r2SCAN run on A15 Ti3Ir finished: width of the hyperbolic range of photon energy = 0.00 eV, chroma C* = 9, lightness L* = 84, redness a* = -1, yellowness b* = 9, least plasma energy over polarisations = 3.26 eV
r2SCAN+rVV10 run on TaAl5 (#182), (11-21) slab finished: surface energy = 1.70 J/m²
r2SCAN run on Na3BeAlSi2O8 (#18) finished: electronic permittivity by r2SCAN = 2.39
r2SCAN run on Tl7Pb5 (#25) finished: bulk modulus = 35 GPa
r2SCAN run on BaZn2(BO3)2 (P212121), (010) surface finished: ionization energy = 5.51 eV
r2SCAN+rVV10 run on V6RhSi (Pm-3) finished: magnetic moment = 0.00 μB per atom
r2SCAN run on Na2CaP4O12 (#125) finished: volume = 12.1 Å³ per atom; vs observed: volume = 11.83 Å³/atom (diffraction)
the bands' velocities (r2SCAN, with PBEsol's spin-orbit correction) run on PtAg2 (#71), spin-orbit: if heavy finished: plasma energy in r2SCAN = 5.73 eV
r2SCAN with independent particles and HSE06's gap, where absorption reaches 1 per μm run on Zn3BeS4 (#121) finished: photon energy at which absorption reaches 1 per μm = 3.96 eV
r2SCAN run on Fe3Ni (#194), (0001) slab finished: work function = 5.02 eV
r2SCAN+rVV10 run on ordered MgSe0.2S0.8 (#139) finished: shear modulus = 56 GPa, Young's modulus = 136 GPa
r2SCAN run on A15 Zr3Hg finished: shear modulus = 64 GPa, Young's modulus = 161 GPa
HSE06 run on Bi2(SO4)3 (R-3) finished: formation energy = -1.39 eV per atom; vs observed: Bi2(SO4)3 (phase not stated): formation enthalpy = -607.1 kcal/mol (298 K)
r2SCAN+rVV10 run on Sn4SbSe7 (#164) finished: volume = 26.4 Å³ per atom
r2SCAN run on MgMnTe2 (#115) (remark: without scattering by spins) finished: lattice thermal conductivity along a at 300 K by the Boltzmann equation in r2SCAN = 12.23 W/(m K), lattice thermal conductivity along b at 300 K by the Boltzmann equation in r2SCAN = 12.23 W/(m K), lattice thermal conductivity along c at 300 K by the Boltzmann equation in r2SCAN = 13.14 W/(m K), mean lattice thermal conductivity with one isotope of each element at 300 K by the Boltzmann equation in r2SCAN = 12.93 W/(m K), lattice thermal conductivity in its best direction at 300 K by the Boltzmann equation in r2SCAN = 13.14 W/(m K)
r2SCAN+DMFT at 600 K with U = 2 eV, J = 0.5 eV and a fixed double counting run on MnPt7 (#225), u: 2.0, j: 0.5, double counting: fixed, bands: r2scan, kelvin: 600 finished: resistivity's change with a tenth of the assumed scattering rate = 64 %